DFT results

CaNaAuGeS4 (space group C2), -4.5% biaxial strain in the (010) plane
functional: HSE
calculated lowest direct bandgap: 2.545 eV
orientationally averaged effective hole mass (harmonic average): 0.762 m_0
mean biaxial stress (tension positive): -3.878 GPa

MgCu2SiS4 (space group I-42m)
functional: PBEsol+U
volume per atom: 18.7 Å3/atom
measured: MgCu2SiS4 (Pmn21): volume = 18.83 Å³/atom (293 K, diffraction)

W2Mo3Ni (space group Cm)
functional: GGA-PBEsol
density of states N(E) averaged over approximately E$_F$ ± 0.2 eV: 0.854 states/eV per atom

SO$_2$ (space group I4$_1$/amd)
functional: r2SCAN+D3(BJ)
volume per atom: 10.7 Å3/atom
measured: SO2 (Aea2): volume = 18.45 Å³/atom (143 K, diffraction)

B19 WIr, +1.2% strain applied along the [001] axis
functional: HSE
remark: doubtful
average v$_F$: 6.392 10⁵ m/s

V$_3$W$_5$ (space group Im$\bar{3}$m)
functional: MS-B86bl
remark: doubtful: it includes the strain energy of another functional's geometry
E$_f$: -0.11 eV/atom

Cu$_4$CdHgI$_8$ (space group Amm2)
functional: GGA-PBEsol
calculated lowest direct bandgap: 0.708 eV

Ti$_6$RhCu (space group I4/mmm)
functional: r²SCAN
volume per atom: 15.8 Å3/atom